Crystal, Symmetry, Case, Theory, Remark, Result, experimental value
TlAu3Se2, #11, -, r²SCAN+rVV10, -, density 10.18 g/cm^3; formation energy ΔE_cp relative to the most competing phases 66 meV per atom; E_coh per atom 3.35 eV/atom, -
Ba2AcNbO6, P21/c, -, "r²SCAN, of the electrons alone, at long wavelengths", -, refractive index 2.094; birefringence magnitude 0.013, -
Li3FeO4(O2), #116, -, DFT (PBE), -, density 2.31 g/cm^3; formation energy ΔE_cp relative to the most competing phases 107 meV per atom; E_coh per atom 4.12 eV/atom, -
Ti4V3C2N5, #139, -, r2SCAN meta-GGA, -, net magnetization 0.00 μB/atom, -
Li3SbS4, #161, -, DFT (PBEsol), -, theoretical band gap 1.47 eV, -
AgMn3CrSe5, R3m, -, r2SCAN meta-GGA, -, V/N 20.5 Å^3/atom, -
NiMnF8, C2/m, -, r²SCAN+U, the magnetic order is undecided, highest magnetic moment on any atom 2.35 Bohr magnetons; magnetization 0.00 T; Fermi-level spin polarization magnitude 0.0 %; energy by which FM order is favored over the best competing order -46 meV per magnetic atom, -
LiCu4FeO8, #12, -, r2SCAN meta-GGA, -, density 5.44 g/cm^3; formation energy ΔE_cp relative to the most competing phases 70 meV per atom; E_coh per atom 4.12 eV/atom; total density of states (TDOS) at E_F 0.37 per eV per atom, -
CsFeO2, I-42d, transition: Néel, "PBE force theorem, Monte Carlo", -, antiferromagnetic ordering temperature T_N (force theorem) 1614 K, -
CaSnCl4, #12, -, HSE06+D3, -, heat of formation -1.88 eV/atom, -
P2SeSBr4, #1, -, r²SCAN+D4, -, density 3.13 g/cm^3; formation energy ΔE_cp relative to the most competing phases 19 meV per atom, -
KPtF6, #148, -, DFT (PBE), -, density 4.39 g/cm^3; formation energy ΔE_cp relative to the most competing phases -58 meV per atom; E_coh per atom 3.44 eV/atom; total density of states (TDOS) at E_F 1.03 per eV per atom, -
Cs2LiScAu6, Fm-3m, -, HSE06 hybrid DFT, -, theoretical band gap 0.00 eV, -
LaAuSi, #109, -, r2SCAN meta-GGA, -, density 8.62 g/cm^3; formation energy ΔE_cp relative to the most competing phases 16 meV per atom; E_coh per atom 4.93 eV/atom; total density of states (TDOS) at E_F 0.68 per eV per atom, -
Tl2Cu2SnSe4, P42/mcm, -, r²SCAN+rVV10, -, bulk modulus B 34 GPa, -
FeB-type MnB, #62, transition: Curie, PBE linear response, -, Weiss constant θ from linear-response J_ij 1199 K; energy width of the spin-wave dispersion from a linear-response (LR) calculation 490 meV, "Curie-Weiss temperature = 579 K (from the paramagnetic susceptibility, on a polycrystal)"